First-principles data

When KF (Fm-3m) (+1.2% biaxial strain in the (111) plane) is calculated with MACE-MPA-0 (machine-learned potential), the cell volume per atom is 20.2 Å3/atom. In experiments on unstrained KF (Fm-3m), the volume is 19.11 Å³/atom (diffraction). When GeSi3 (R3m) is calculated with PBEsol, the cell volume per atom is 20.6 Å3/atom. When MnFe2CoNi2 (P2/m) is calculated with PET-OMat-S (machine-learned potential), the cell volume per atom is 11.7 Å3/atom. We ran EAM (force field) on ordered W₀.₅Mo₀.₅Al₅ (P312) (uniaxially strained by -0.5% along [112̄0]) and found that its cell volume per atom is 17.0 Å3/atom. We ran rev-vdW-DF2 on CoPt₂NiSi₂ (cobalt platinum nickel silicide) (R3m) (at 20 GPa) and found that its cell volume per atom is 12.7 Å3/atom. We ran PBE on In₂AlPAs₂ (Imm2) and found that its cell volume per atom is 26.3 Å3/atom. We ran PBEsol on KScHf₂O₆ (potassium scandium hafnium oxide) (I4̄2m) and found that its cell volume per atom is 12.5 Å3/atom. We ran PBE on PtNiSi₄ (platinum nickel silicide) (R3̄m) (at 2.5 GPa) and found that its cell volume per atom is 14.8 Å3/atom.